When cubic InNbNi2 [Fm-3m] is calculated with r2SCAN, the bulk modulus is 183 GPa.
We ran r2SCAN on hexagonal In2Tl2Rb5I9 [P-6m2] and found that its calculated least direct gap is 3.13 eV.
We ran PBE on monoclinic caesium hexachloroniobate(V) (CsNbCl6) [C2/c] and found that its volume is 33.5 Å³ per atom.
We ran r2SCAN on cubic PtLuAs [F-43m] and found that its volume is 20.8 Å³ per atom.
Experiment gives LiFe5O8 (P4332) a volume of 10.28 Å³/atom (diffraction). We ran r²SCAN+U on cubic lithium pentaferrite (LiFe5O8) [F-43m] and found that its volume is 10.6 Å³ per atom.
When rhombohedral LuGdSeS [R3m] is calculated with r2SCAN, the magnetic moment is 0.00 μB per atom.
When orthorhombic YSiTe [Pnma] is calculated with r2SCAN, the magnetic moment is 0.00 μB per atom.
When rhombohedral Y8Ge3I8 [R-3m] is calculated with PBE, the magnetic moment is 0.00 μB per atom.
When monoclinic ordered Na0.5Li0.5FeF3 [Pc] is calculated with r2SCAN, the largest altermagnetic splitting is 0.01 eV, the mean altermagnetic splitting is 0.002 eV and the lead of the best altermagnetic order over the best other is 3.6 meV per magnetic atom.
When Cs2WO4 [Pnma] is calculated with HSE06, the calculated least direct gap is 6.18 eV, the calculated band gap with spin-orbit coupling is 6.18 eV, the density is 4.97 g/cm³ and the energy above competing phases is -166 meV/atom.
We ran r2SCAN on tetragonal RuLaSiH [P4/nmm] and found that its density is 6.55 g/cm³, its energy above competing phases is 7 meV/atom, its cohesive energy is 5.17 eV/atom and its states at Fermi level is 0.29 per eV per atom.
We ran r2SCAN on LiNbO3-type PbZnO3 [R3c] and found that its mass that the first step gives off as O2 is 3.3 %.
Measurements on Fe4N (P-43m) find a volume of 10.89 Å³/atom (diffraction). When gamma′-tetrairon mononitride is calculated with r2SCAN, the volume is 10.9 Å³ per atom.
Experiment gives C4OS5 (Pc) a volume of 18.66 Å³/atom (294 K, diffraction). We ran r²SCAN+D4 on monoclinic C4OS5 [P21] and found that its volume is 18.7 Å³ per atom.
When trigonal ZnBaS2 [P3m1] is calculated with HSE06, the calculated least direct gap is 2.47 eV.
We ran PBE on hexagonal BeMgSi2C3 [P63/mmc] and found that its magnetic moment is 0.00 μB per atom.
We ran PBE on La2Zn7 [Cmcm] and found that its density is 6.88 g/cm³, its energy above competing phases is 54 meV/atom, its cohesive energy is 2.09 eV/atom and its states at Fermi level is 0.48 per eV per atom.
When monoclinic PdCoK2F6 [P21/c] is calculated with r²SCAN+U, the density is 4.13 g/cm³ and the energy above competing phases is 6 meV/atom.
When rhombohedral Co7Mn [R-3m] is calculated with r2SCAN, the volume is 11.1 Å³ per atom.
We ran rev-vdW-DF2 on orthorhombic NdTe2Se [Cmcm] and found that its density is 6.84 g/cm³, its energy above competing phases is -16 meV/atom and its states at Fermi level is 0.18 per eV per atom.
When Hg3Au2S4 [I222] is calculated with r²SCAN+rVV10, the shear modulus is 8 GPa and the Young's modulus is 24 GPa.
We ran HSE06 on SiAsH [R3c] and found that its calculated band gap is 2.73 eV.
When orthorhombic AlNi2UCe [Cmmm] is calculated with r2SCAN, the formation energy is -0.32 eV per atom.
We ran r²SCAN+U on monoclinic PbCoO5P [C2/c] and found that its volume is 12.2 Å³ per atom.
When orthorhombic Sr2BaCl6 [Immm] is calculated with HSE06, the calculated band gap is 6.70 eV.
We ran HSE06 on cubic MgAc2GeO6 [Fm-3m] and found that its calculated band gap is 5.50 eV.
We ran r2SCAN on cubic Mn2Hg2OF6 [Fd-3m] (remark: the magnetic order is undecided) and found that its largest atomic moment is 3.91 μB, its magnetisation is 0.71 T and its size of the spin polarisation at Fermi level is 67 %.
We ran r2SCAN on orthorhombic CoScSi2 [Cmcm] and found that its density is 4.85 g/cm³, its cohesive energy is 5.21 eV/atom and its states at Fermi level is 0.235 per eV per atom.
When Si3PH6 [I213] is calculated with DD-r²SCANH, the calculated band gap is 8.18 eV.
When hexagonal SnKP [P63mc] is calculated with r²SCAN+rVV10, the volume is 29.0 Å³ per atom.
When RhAgCd2H2 [P4/mmm] is calculated with r2SCAN, the volume is 13.0 Å³ per atom.
We ran r2SCAN on tetragonal VAg2LiO4 [I-42m] and found that its volume is 13.2 Å³ per atom.